According to DFT (r2SCAN), Cu<sub>2</sub>Ni<sub>3</sub>LaAs<sub>3</sub> (Cmcm) has a volume of 15.3 Å³ per atom.
At the DFT (PBE) level, Y5Ni2Te2 (Cmcm) shows a volume of 25.1 Å³ per atom.
As measured, CoF3 (R-3c) has a volume of 12.09 Å³/atom (diffraction). According to r²SCAN+U, CoF<sub>3</sub> (Immm) has a volume of 12.6 Å³ per atom.
According to r²SCAN+rVV10, LuCsS<sub>2</sub> (R-3m) has a volume of 27.4 Å³ per atom.